{"formula": "PtNi6CuAl8", "sg": "Pmmm, #47", "xc": "DFT (PBEsol)", "density of states within about 0.4 eV of the Fermi energy [states/eV per atom]": 0.347}
{"formula": "WTiO4", "sg": "P21/c, #14", "case": "uniaxial [100] strain of +2%, laterally clamped", "xc": "DFT (PBEsol)", "density of states within about 0.4 eV of the Fermi energy [states/eV per atom]": 0.561}
{"formula": "Hf3Ti2NbN6", "sg": "Amm2, #38", "case": "sheared by +3.38% between the [001] and [010] axes", "xc": "DFT (PBE)", "density of states within about 0.4 eV of the Fermi energy [states/eV per atom]": 0.353, "strain energy E_s [meV per atom]": 6.944, "shear stress [GPa]": 6.049}
{"formula": "ThCoGa4", "sg": "Cmcm", "xc": "r2SCAN meta-GGA", "density of states within about 0.4 eV of the Fermi energy [states/eV per atom]": 0.384}
{"formula": "Ni8SiGe3", "sg": "P-6m2, #187", "case": "P = 12 GPa", "xc": "r2SCAN meta-GGA", "density of states within about 0.4 eV of the Fermi energy [states/eV per atom]": 0.481}
{"formula": "PtNi5Ge2Si4", "sg": "Pm, #6", "case": "ε_biax = +3% in the (010) plane", "xc": "DFT (PBEsol)", "density of states within about 0.4 eV of the Fermi energy [states/eV per atom]": 0.300, "average in-plane stress (tensile positive) [GPa]": 3.897}
{"formula": "Mn3Co2IrGe6", "sg": "Cmmm, #65", "xc": "DFT (PBEsol)", "density of states within about 0.4 eV of the Fermi energy [states/eV per atom]": 0.638, "spin polarisation near the Fermi level [%]": 3.49, "largest single-site spin moment (m_max) [μB]": 1.917}
{"formula": "FeYAsS", "sg": "P4/nmm, #129", "case": "(100)-layered antiferromagnetic order", "xc": "PW91", "density of states within about 0.4 eV of the Fermi energy [states/eV per atom]": 0.689, "largest single-site spin moment (m_max) [μB]": 1.652}
{"formula": "W3Mo5N8", "sg": "P-6m2, #187", "xc": "DFT (PBEsol)", "density of states within about 0.4 eV of the Fermi energy [states/eV per atom]": 0.385}
{"formula": "Al5BN3Sb3", "sg": "Cm, #8", "case": "P = 3 GPa", "xc": "r2SCAN meta-GGA", "density of states within about 0.4 eV of the Fermi energy [states/eV per atom]": 0.188}
{"formula": "TiCoSi", "sg": "Pnma, #62", "xc": "LDA (VWN)", "density of states within about 0.4 eV of the Fermi energy [states/eV per atom]": 0.797}
{"formula": "Zr2Sn2SSe7", "sg": "Cm, #8", "case": "under biaxial strain of -4.5% in the (100) plane, other dimensions fixed", "xc": "PBE+D3(BJ)", "density of states within about 0.4 eV of the Fermi energy [states/eV per atom]": 0.220, "strain energy E_s [meV per atom]": 42.51, "average in-plane stress (tensile positive) [GPa]": -6.559}
{"formula": "CoRh2CuAl8", "sg": "Cmmm", "case": "-3% biaxial strain in the (100) plane", "xc": "DFT (PBE)", "density of states within about 0.4 eV of the Fermi energy [states/eV per atom]": 0.442, "average in-plane stress (tensile positive) [GPa]": -7.229}
{"formula": "HfNb7C2N6", "sg": "Pmm2", "case": "at 5 GPa", "xc": "revTPSS", "density of states within about 0.4 eV of the Fermi energy [states/eV per atom]": 0.430}
{"formula": "TiMoN2", "sg": "P-6, #174", "case": "uniaxial [11-20] strain of +2%, laterally clamped", "xc": "DFT-LDA", "remark": "doubtful", "density of states within about 0.4 eV of the Fermi energy [states/eV per atom]": 0.251}
{"formula": "La3Ir4Fe4B6", "sg": "Fmm2, #42", "xc": "DFT (PBEsol)", "density of states within about 0.4 eV of the Fermi energy [states/eV per atom]": 0.527, "spin polarisation near the Fermi level [%]": -28.64, "largest single-site spin moment (m_max) [μB]": 0.848}
{"formula": "MoFeIr2B2", "sg": "Pmn21, #31", "case": "ε_biax = +2% in the (010) plane", "xc": "RPBE", "density of states within about 0.4 eV of the Fermi energy [states/eV per atom]": 0.596, "spin polarisation near the Fermi level [%]": -9.44, "largest single-site spin moment (m_max) [μB]": 2.375}
{"formula": "HfNb2Mo3N6", "sg": "P3m1, #156", "xc": "DFT (PBE)", "density of states within about 0.4 eV of the Fermi energy [states/eV per atom]": 0.469}
{"formula": "InB5N6", "sg": "P-6m2", "xc": "PBE+D3(BJ)", "remark": "doubtful", "density of states within about 0.4 eV of the Fermi energy [states/eV per atom]": 0.078}
{"formula": "Li3SbTe4", "sg": "Amm2", "xc": "r2SCAN meta-GGA", "density of states within about 0.4 eV of the Fermi energy [states/eV per atom]": 0.213}
{"formula": "W3MoTe8", "sg": "Pm, #6", "xc": "LDA+SOC", "density of states within about 0.4 eV of the Fermi energy [states/eV per atom]": 0.327}
{"formula": "Hf8C3N3", "sg": "C2/m, #12", "case": "C2/m ordered phase, 33% dissimilar pairs", "xc": "MS2", "density of states within about 0.4 eV of the Fermi energy [states/eV per atom]": 0.435}
{"formula": "Sn6GeC9", "sg": "R3m, #160", "xc": "RPBE", "density of states within about 0.4 eV of the Fermi energy [states/eV per atom]": 0.187}
{"formula": "TiZn2", "sg": "P63/mmc, #194", "xc": "r2SCAN meta-GGA", "density of states within about 0.4 eV of the Fermi energy [states/eV per atom]": 0.441, "spin polarisation near the Fermi level [%]": -4.95, "largest single-site spin moment (m_max) [μB]": 1.119}
{"formula": "Ti4GeSi7", "sg": "C2, #5", "case": "ε_[001] = +2.4%, uniaxial", "xc": "r2SCAN meta-GGA", "density of states within about 0.4 eV of the Fermi energy [states/eV per atom]": 0.363}
{"formula": "MnGa4", "sg": "Im-3m, #229", "case": "ε_biax = +3.6% in the (001) plane", "xc": "r2SCAN meta-GGA", "density of states within about 0.4 eV of the Fermi energy [states/eV per atom]": 0.254, "largest single-site spin moment (m_max) [μB]": 2.020, "experimental value": "MnGa4 (Im-3m): ordered moment 0.8 μB (for Mn, at 1.5 K, by neutron powder diffraction, on a polycrystal)"}
{"formula": "AlB5N5P", "sg": "P3m1", "xc": "DFT-LDA", "density of states within about 0.4 eV of the Fermi energy [states/eV per atom]": 0.270}
{"formula": "InGa5N2As4", "sg": "Pm, #6", "xc": "DFT-LDA", "density of states within about 0.4 eV of the Fermi energy [states/eV per atom]": 0.108}
{"formula": "Au4Ni2Pd3Sb3", "sg": "P3m1", "xc": "DFT (PBE)", "density of states within about 0.4 eV of the Fermi energy [states/eV per atom]": 0.756, "spin polarisation near the Fermi level [%]": -24.32, "largest single-site spin moment (m_max) [μB]": 0.697}
{"formula": "La2NiAl8", "sg": "P4/mmm, #123", "xc": "DFT (PBEsol)", "density of states within about 0.4 eV of the Fermi energy [states/eV per atom]": 0.398}
{"formula": "NiCo2S4", "sg": "Fd-3m", "case": "-2.4% biaxial strain in the (110) plane", "xc": "DFT (PBEsol)", "density of states within about 0.4 eV of the Fermi energy [states/eV per atom]": 0.496, "average in-plane stress (tensile positive) [GPa]": -6.474}
{"formula": "Co3NiSi8", "sg": "C2/m, #12", "case": "under biaxial strain of +1% in the (001) plane, other dimensions fixed", "xc": "DFT (PBE)", "density of states within about 0.4 eV of the Fermi energy [states/eV per atom]": 0.274, "strain energy E_s [meV per atom]": 3.186, "average in-plane stress (tensile positive) [GPa]": 3.805}